Calculated properties

According to PET-OMat-S+D3(BJ) (machine-learned potential), C₁₂H₆Se₆ (C2/c, no. 15) (under 4 GPa) has a softest optical mode frequency at q = 0 (negative if unstable) of 57.28 1/cm.
According to DFT-LDA, C₁₆H₁₂S₂ (P2₁, no. 4) has a theoretical minimum direct energy gap of 2.671 eV.
At the hybrid DFT (HSE06) level, BaAgBiTe3 (P21/m) shows a theoretical band-gap energy of 1.3 eV.
At the hybrid DFT (HSE06) level, Au₄MnTe₄ (I4̄2m, no. 121) shows a mean density of states in a window of roughly ±0.2 eV centred on E_F of 0.358 states/eV per atom, a near-E_F spin polarization of 18.43 % and a maximum local spin moment of 4.534 μB.
According to SevenNet-0 (machine-learned potential), Mn₁₄FeSn (Amm2, no. 38) has a softest optical mode frequency at q = 0 (negative if unstable) of 66.77 1/cm.
At the DFT (r2SCAN) level, palladium disulfide (Pnnm, no. 58) (+1.2% (100) biaxial strain) shows a lattice parameter a of 4.753 Å, a b of 5.831 Å, a lattice parameter c of 3.885 Å, a mass per unit volume of 5.261 g cm⁻³, an average nearest-neighbor distance of 2.169 Å and a shortest S–neighbor distance in the first coordination shell of 2.023 Å. Measurements on unstrained PdS2 (orthorhombic, Pbca) find a density of 4.71 g/cm³.
At the DFT (r2SCAN) level, Zn3PbTe4 (P-43m) shows a mean atomic volume of 33 Å³/atom.
At the HSE06+D3 level, C₁₀H₁₀O₂S₂ (C2/c, no. 15) (-1.5% (010) biaxial strain) shows a mean atomic volume of 10 Å³/atom. Measurements on unstrained C10H10O2S2 (C2/c) find a volume of 10.54 Å³/atom (153 K, diffraction).
At the mBEEF level, Ba2FeTaO6 (Fm-3m) (P4/mmm order with 100% unlike pairs) (remark: not the ground state) shows a net spin moment of 0.5 Bohr magnetons per atom.
At the DFT (PBEsol) level, CrCu₅ (P4/mmm, no. 123) (remark: not the ground state; doubtful) shows a mean atomic volume of 11 Å³/atom.
At the GW (G0W0 from PBE) level, Y₂CuAgO₄ (P6̄m2, no. 187) shows a theoretical band-gap energy of 3.4 eV.
At the hybrid DFT (HSE06) level, CdMgSeTe (Pmn2₁, no. 31) shows a formation energy of -1.0 eV per atom.
At the r²SCAN-L level, Nb₃B₄ (Immm, no. 71) (under +4.5% shear between [010] and [100]) shows a mean density of states in a window of roughly ±0.2 eV centred on E_F of 0.301 states/eV per atom, a strain energy E_s of 16.08 meV per atom and a τ of 10.92 GPa.
According to PET-OMat-S (machine-learned potential), ScSb (P63/mmc) has a formation energy of -0.9 eV per atom. Experimentally, ScSb (Fm-3m) has a formation enthalpy of -224 kJ/mol (298 K, direct synthesis calorimetry).
At the TASK level, Ru₆PtNi₂ (P3̄m1, no. 164) shows a mean density of states in a window of roughly ±0.2 eV centred on E_F of 1.173 states/eV per atom.
At the DFT (PBEsol) level, Nb₃VN₅ (Cm, no. 8) shows a mean density of states in a window of roughly ±0.2 eV centred on E_F of 0.328 states/eV per atom.
At the DFT (PBEsol) level, Na₃LiB₄C₄ (P6̄m2, no. 187) shows a formation energy of -0.1 eV per atom.
At the DFT-LDA level, Cd₈Se₅STe₂ (F222, no. 22) (remark: doubtful: it includes the strain energy of another functional's geometry) shows a formation energy of -0.4 eV per atom.
According to DFT-LDA, Ba₂PBr (R3̄m, no. 166) (remark: doubtful) has a directionally averaged hole effective mass (harmonic mean) of 1.395 mₑ.
According to vdW-DF2, PbGe₂Se₃ (P2₁/m, no. 11) (remark: doubtful: it includes the strain energy of another functional's geometry) has a formation energy of -0.2 eV per atom.
At the PET-MAD-S 1.6 (machine-learned potential) level, La₆As₂SbBi₃ (C2/m, no. 12) (+1% (010) biaxial strain) shows a mean atomic volume of 34 Å³/atom.
At the DFT-LDA level, MnFe₄Al₃ (P4/mmm, no. 123) (+1% [001] uniaxial strain) (remark: doubtful) shows a strain energy E_s of 0.845 meV per atom and a stress along the uniaxial loading direction (positive for tension) of 2.258 GPa.
According to DFT (r2SCAN), Fe3CuPtNi7 (Pmmm) has a formation energy of -0.1 eV per atom.
At the DFT (PBEsol) level, HfTiCSi (Pm, no. 6) (+3% (100) biaxial strain) shows a theoretical band-gap energy of 0.0 eV.
At the DFT (r2SCAN) level, AuBiTe (C2/c) (on the lattice of AuSbTe) (remark: doubtful: the gap is so narrow that the bands may be crossed or inverted) shows a theoretical minimum direct energy gap of 0.574 eV.
According to DFT (PBEsol), CuPS3 (C2/m) (C2/m order with 43% unlike pairs) has a mass per unit volume of 3.156 g cm⁻³, an average nearest-neighbor distance of 2.120 Å, a lattice parameter a of 13.68 Å, a b of 6.269 Å, a lattice parameter c of 9.403 Å and a β (conventional cell) of 95.61 degrees.
According to hybrid DFT (HSE06), AuAsSe (P21/m) (at 3 GPa) (remark: doubtful) has a mean density of states in a window of roughly ±0.2 eV centred on E_F of 0.302 states/eV per atom.
At the TASK level, Mo₂PtSe₆ (C2/m, no. 12) shows a theoretical band-gap energy of 0.0 eV.
According to DFT (r2SCAN), nickel monosilicide (C2/c, no. 15) has a formation energy of -0.3 eV per atom. As measured, NiSi (Pnma) has a formation enthalpy of -89.6 kJ/mol, or -0.464 eV/atom (298 K).
At the DFT (PBEsol) level, Sc₂CrNi₉ (P4/mmm, no. 123) shows a mean atomic volume of 12 Å³/atom.
At the SCAN+rVV10 level, CoPt₄Zn (P4/mmm, no. 123) shows a net spin moment of 0.5 Bohr magnetons per atom.
According to PET-OMat-S (machine-learned potential), CoSc₂O (R3̄m, no. 166) (-2% [0001] uniaxial strain) has a strain energy E_s of 2.892 meV per atom and a stress along the uniaxial loading direction (positive for tension) of -2.974 GPa.